Computed values

[r²SCAN+D3(BJ)] BiTeI (P63mc, hexagonal): calculated bandgap energy = 1.50 eV [experiment: BiTeI (trigonal layered ambient-pressure phase, P3m1): band gap = 0.38 eV]
[HSE06@PBE] BiF5 (I4/m, tetragonal) (remark: doubtful): calculated width of the largest electronic gap close to EF = 3.981 eV
[r2SCAN meta-GGA] Ta2NbC3 (P-6m2, hexagonal), B_C (next to 2 Nb and 3 Ta), sublattice concentration 1/18: lattice parameter a = 3.719 angstrom, c-axis length = 13.21 angstrom, mean dopant-site bond length (CN = 5) = 2.202 angstrom, volume change per atom = 0.510 %
[HSE06@PBE] ordered Ge0.25Si0.75 (Pmn21, orthorhombic), (100) facet, H-passivated thin film, t = 3.9 Å: conduction band minimum below the vacuum level = 2.33 eV
[revPBE+D3(BJ)] 4H-SiC (P63mc), Ga substituting for Si (site 1 of 2), 1 in 16 (remark: doubtful: it includes the strain energy of another functional's geometry): energy of substitution = 2.73 eV
[rSCAN] HfZrSi2S2 (P4mm, tetragonal): calculated electronic gap between occupied and empty levels = 0.000 eV
[PET-MAD-S 1.6 (machine-learned potential)] Ti2HfCN2 (I4/mmm, tetragonal), neutral Hf_Ti, 30-atom cell, μi = μi(pure element): defect formation energy = -0.13 eV
[vdW-DF-cx] B2 FeCo, (110) facet, slab thickness = 9.9 Å: magnetic moment = 2.21 μB/atom
[MACE-MPA-0 (machine-learned potential)] GeSe2 (I-42d, tetragonal), neutral O_i, germanium-rich, 24 atoms/cell: defect formation energy = -0.91 eV
[vdW-DF-cx] RuCoSi2 (P4/mmm, tetragonal), (110) facet, slab thickness = 8.1 Å: work function Φ = 4.74 eV
[DFT (PBEsol)] WC-type NbN, (11-20) facet, slab thickness = 8.8 Å: work function Φ = 4.16 eV [experiment: NbN (phase not stated): work function = 3.92 eV]
[SevenNet-l3i5 (machine-learned potential)] TiMoP2 (Imm2, orthorhombic): bulk modulus B0 = 165 GPa
[DFT (PBE)] SnSe2 (I-42d, tetragonal), As_Se, sublattice concentration 1/20: calculated width of the largest electronic gap close to EF = 0.551 eV, calculated electronic gap between occupied and empty levels = 0.551 eV [experiment: undoped SnSe2 (P-3m1): band gap = 1.02 eV]
[DFT (PBE)] TiVSi4 (Amm2, orthorhombic): N(E) within ~0.2 eV of EF = 0.519 states/eV per atom
[HSE06@PBE] AlOCl (Pmmn, orthorhombic), P_O, sublattice concentration 1/8: calculated width of the largest electronic gap close to EF = 3.175 eV, calculated electronic gap between occupied and empty levels = 1.183 eV, total spin magnetic moment of the cell = 1 μB, highest spin magnetic moment among all atomic sites = 0.249 μB
[DFT (PBE)] Pb6SeTe5 (P2/m, monoclinic), S_Te (site 1 of 3), sublattice concentration 1/10: calculated width of the largest electronic gap close to EF = 0.466 eV, calculated electronic gap between occupied and empty levels = 0.466 eV
[WC] rutile MoO2, (001) facet, slab thickness = 5.4 Å: N(E) within ~0.2 eV of EF = 0.304 states/eV per atom
[DFT-LDA] HfSnTeS3 (Pm, monoclinic): V/N = 24.1 A^3/atom
[DFT (PBEsol)] monoclinic Co3Se4, (001) facet, slab thickness = 5.3 Å: work function Φ = 5.00 eV
[PBE0@PBE] SnZnSi2O6 (C2/c, monoclinic), (001) facet, slab thickness = 7.7 Å: ionisation energy = 7.62 eV
[DFT (PBEsol)] TiTa7Al2C6 (P3m1, trigonal): ΔHf = -0.70 eV/atom
[MEAM (force field)] CoCu (R-3m, rhombohedral), (11-20) facet, slab thickness = 4.9 Å: surface energy = 1.68 J/m^2
[DFT (PBEsol)] ordered Mg0.5Zn0.5O (P3m1, trigonal), at a (0001) biaxial strain of -1.5%: calculated width of the largest electronic gap close to EF = 1.698 eV, calculated electronic gap between occupied and empty levels = 1.698 eV [experiment: Mg0.5Zn0.5O (alloy, P63mc): band gap = 4.5 eV (film)]
[HSE06@PBE] MoSeTe (P-3m1, trigonal), two-dimensional crystal, thickness of 3 layers: calculated bandgap energy = 1.00 eV
[r2SCAN meta-GGA] MnFeNi (P3m1), Co substituting for Ni, 11.1% Co: N(E) within ~0.4 eV of EF = 0.660 states/eV per atom, spin polarisation in the vicinity of the Fermi level = -48.58 %, total spin magnetic moment of the cell = 65.12 μB, highest spin magnetic moment among all atomic sites = 3.501 μB
[r2SCAN meta-GGA] Zr2Nb3CN4 (Cm, monoclinic), neutral V_N (site 3 of 4), supercell of 30 atoms: N(E) within ~0.4 eV of EF = 0.334 states/eV per atom
[PBE+D3(BJ)] BiSbS2Te (P2/m, monoclinic): V/N = 27.1 A^3/atom
[DFT-LDA] ZrTi2N3 (I4/mmm, tetragonal), Nb_Ti, sublattice concentration 1/10: N(E) within ~0.4 eV of EF = 0.408 states/eV per atom
[DFT (PBEsol)] ScAlCTe (R3m): V/N = 21.4 A^3/atom
[r2SCAN meta-GGA] rutile VO2 (P42/mnm, tetragonal), (001) facet, slab thickness = 7.1 Å: magnetic moment = 0.20 μB/atom
[PET-OMat-S (machine-learned potential)] CdInGaO4 (Imma, orthorhombic), neutral V_Cd, 28-atom cell, μi = μi(pure element): defect formation energy = 5.13 eV
[PBE+D3(BJ)] ordered Rb0.5K0.5Cl (R-3m, rhombohedral), (11-20) facet, slab thickness = 4.5 Å: conduction band minimum below the vacuum level = 1.41 eV